Simulation summary

DFT-PBE predicts that GaInN<sub>2</sub> in P3m1 has a calculated minimum direct energy gap of 0.349 eV. In experiments on In0.5Ga0.5N (alloy, wurtzite, P63mc), the band gap is 1.75 eV (film, 295 K, optical absorption).
DFT-r2SCAN gives Mo<sub>2</sub>CSi in P-6m2 a volume per atom of 12 Å3/atom.
DFT-r2SCAN gives alpha-Ca (+1.5% shear deformation between [001] and [110]) an electron mean free path (EMFP) at 300 K of 24.64 nm.
DFT-r2SCAN gives CaSi<sub>2</sub> in I4/mmm a density of states N(E) averaged over approximately E<sub>F</sub> ± 0.2 eV of 0.359 states/eV per atom and an average v<sub>F</sub> of 6.907 10⁵ m/s.